Benchmark for LiGaGe (P63mc)

Volume. Measurements give 17.07 Å³/atom (diffraction). Calculations give 18.37 Å³/atom with CHGNet 0.3.0 (machine-learned potential), 17.22 Å³/atom with rSCAN, 17.17 Å³/atom with AM05, 17.05 Å³/atom with r2SCAN, 17.62 Å³/atom with MACE-MPA-0 (machine-learned potential), 16.53 Å³/atom with LDA, 16.87 Å³/atom with r²SCAN+rVV10, 16.91 Å³/atom with PET-OMAD-S (machine-learned potential), 17.71 Å³/atom with PBE, 17.04 Å³/atom with PBE+D3(BJ) and 16.91 Å³/atom with PBEsol.

Lattice constant a. Experiment gives 4.175 Å (diffraction) and 4.17 Å (hexagonal, X-ray diffraction). Calculations give 4.172 Å with PBEsol.

Lattice constant c. Measurements give 6.78 Å (hexagonal, X-ray diffraction). Calculations give 6.736 Å with PBEsol.

Density. Experiment gives 4.84 g/cm³ (hexagonal, from lattice constants). Calculations give 4.85 g/cm³ with r2SCAN, 4.67 g/cm³ with PBE, 4.9 g/cm³ with r²SCAN+rVV10 and 4.804 g/cm³ with PBEsol.